DFT results

As measured, LaNbO4 (C2/c) has a volume of 13.85 Å³/atom (diffraction). We ran PBE0 on fergusonite LaNbO4 [C2/c] and found that its mean atomic volume is 14 Å3/atom. When trigonal Cu4ZnAl5 (01-14) [P-3m1] is calculated with DFT (r2SCAN), the surface energy γ is 1.2 J m-2. We ran DFT (r2SCAN) on cubic AgPd3S4 [Pm-3n] and found that its mean atomic volume is 18 Å3/atom. We ran HSEsol on cubic Sr24Hf3TcO32 [Pm-3m] and found that its mean atomic volume is 17 Å3/atom.